DFT results

crystal  space group  case  method  volume [Å³/atom]  experiment
Cd5ZnSSe5  No. 146  under biaxial strain of -1% in the (0001) plane  PET-OMAD-S (machine-learned potential)  26.2  -
SnPbCl2I2  No. 2  -  rVV10  35.6  -
1T-NbSe2  -  at a pressure of 2 GPa  DFT-LDA  20.0  NbSe2 (P-6m2) at ambient pressure: volume 21.56 Å³/atom (diffraction)
LiSrSb  No. 129  -  HSE  27.7  LiSrSb (Pnma): volume 27.29 Å³/atom (diffraction)
NaMgAs  F-43m  -  PET-OMAD-S+D3(BJ) (machine-learned potential)  21.7  NaMgAs (P4/nmm): volume 23.26 Å³/atom (diffraction)
TiMoSi4C6  No. 25  -  HISS  11.0  -
Zr2PdSi2  No. 71  -  r²SCAN  17.0  -
LaBi2O4Br  P4/mmm  -  vdW-DF3-opt1  18.2  -
BaZnSi  P-6m2  -  optB88-vdW  26.8  BaZnSi (P63/mmc): volume 26.90 Å³/atom (diffraction)
WMoPtAl  No. 216  -  BEEF-vdW  15.6  -
ordered Sr0.5Ca0.5Y2Ag2Au  No. 44  -  HISS  25.1  -
Ge2C  No. 119  -  r²SCAN  15.1  -